Simulation summary

| formula | space group | method | elastic constant C33 [GPa] | elastic constant C44 [GPa] | elastic constant C66 [GPa] | observed |
|---|---|---|---|---|---|---|
| cubic CeOs$_4$P$_{12}$ | Im$\bar{3}$ | rVV10 | 318 | 113 | 113 | - |
| cubic Bi$_{12}$TiO$_{20}$ | I23 | BEEF-vdW | 102 | 19.7 | 19.7 | C44 24 GPa (295 K) |
| hcp Ho | P6$_3$/mmc | DFT (PBE) | 86.5 | 27.3 | 28.0 | C33 77.6 GPa (hcp, single crystal, 300 K), C44 25.9 GPa (hexagonal, single crystal, 298 K) |
| ZrMo$_2$ Laves phase | - | rev-vdW-DF2 | 263 | 64.1 | 64.1 | - |
| hcp Y | P63/mmc | BLYP | 75.8 | 23.1 | 23.9 | C33 76.9 GPa (295 K, measured values compiled by Hearmon), C44 24 GPa, C66 24.7 GPa (hexagonal, single crystal, 298 K) |
| matlockite-type PbBrF | - | revPBE+D3 | 49.5 | 20.0 | 29.4 | - |
| cubic La$_3$S$_4$ | I$\bar{4}$3d | DFT (PBEsol) | 138 | 36.5 | 36.5 | - |
| B1 LaTe | - | vdW-DF-cx | 164 | 7.5 | 7.5 | - |
| forsterite (Mg2SiO4) | Pnma | PBE+D3 | 316 | 78.3 | 66.0 | - |
| cassiterite (SnO$_2$) | - | BEEF-vdW | 368 | 84.7 | 177 | C33 449 GPa (single crystal, ultrasonic pulse superposition), C44 103.1 GPa (cassiterite (rutile structure), 298 K), C66 207 GPa (single crystal, ultrasonic pulse superposition) |
| cubic NiO | Fm$\bar{3}$m | optB88-vdW | 357 | 61.1 | 61.1 | C44 105 GPa (298 K, ultrasonic) |
| tetragonal In | I4/mmm | RPBE | 33.8 | 4.9 | 2.8 | C33 44.4 GPa (single crystal, 293 K), C44 6.55 GPa (single crystal, 293 K), C66 12.2 GPa (tetragonal, single crystal, 300 K, adiabatic) |